Calculated properties

GaGeTe, neutral Te vacancy in a sheet, 24-atom cell; r²SCAN (remark: doubtful); E_vac − E_VBM: 4.87 eV
rhombohedral tungsten disulfide, ultrathin sheet, 4L; r2SCAN+rVV10 (remark: doubtful); E_vac − E_VBM: 5.09 eV [measured: WS2 (R3m): ionisation energy = 5.74 eV (film, 1 layer)]